We ran PBEsol on Sc4Ir2CoNi (C2/m) and found that its calculated bandgap is 0.00 eV.
When a (110)-oriented TaVW₄ surface (P4/mmm, tetragonal) (8.9 Å thick film) is calculated with HSE06, the calculated bandgap is 0.00 eV.
When a two-dimensional (2D) nanosheet of ordered GaTe₀.₅S₀.₅ (P6₃mc, hexagonal) (4-layer) is calculated with HSE06+D3(BJ), the calculated bandgap is 0.29 eV.
When Ni₂AuSn₂ (P3m1, trigonal) is calculated with HSE06, the calculated bandgap is 0.00 eV.
We ran PBEsol on a (010)-oriented Rb₂CdFCl₃ surface (Immm, orthorhombic) (12.9 Å thick film) and found that its calculated bandgap is 3.32 eV.
We ran HSEsol on the (001) surface of PtAu4Ag4 (I4/mmm) (8.2 Å film) and found that its calculated bandgap is 0.00 eV.
When Au₂Ag₈In (C2/m, monoclinic) is calculated with HSE06, the calculated bandgap is 0.00 eV.
We ran PBEsol on a (112̄0) surface slab of AuBi₂As (approximately 10 Å thick, indexed in the ordered unit cell, with Ni on the outermost Au sites) and found that its calculated bandgap is 0.00 eV.
As measured, bulk NbGe2 (P6222) has a band gap of 0 eV (a metal, no gap). When the (0001) surface of NbGe2 (P6422) (6.8 Å film) is calculated with HSE12, the calculated bandgap is 0.00 eV.
We ran HSE06 on a (112̄0)-oriented ordered In₀.₅Al₁.₅NAs surface (P3m1, trigonal) (9.1 Å thick film) and found that its calculated bandgap is 0.85 eV.
We ran HSE06 on a (110)-oriented Mo₃Ge₂Si₄ surface (I4/mmm, tetragonal) (9.1 Å thick film) and found that its calculated bandgap is 0.00 eV.
We ran HSE06 on Zr₅C₄ (R3̄m, rhombohedral) and found that its calculated bandgap is 0.00 eV.
When a (101)-oriented Ti₄RhPd surface (P4/mmm, tetragonal) (11.6 Å thick film) is calculated with HSE06, the calculated bandgap is 0.00 eV.
We ran HSE06 on a (100)-oriented ordered Hg₀.₆Zn₀.₄Te surface (C2, monoclinic) (20.0 Å thick film) and found that its calculated bandgap is 1.35 eV.
When a (010)-oriented ordered Mg₀.₂₅Zn₀.₇₅S₀.₂₅Se₀.₇₅ surface (Cm, monoclinic) (10.0 Å thick film) is calculated with PBEsol, the calculated bandgap is 2.24 eV.
When the (001) surface of Au3Cu2 (Immm) (15.0 Å film) is calculated with HSE06, the calculated bandgap is 0.00 eV.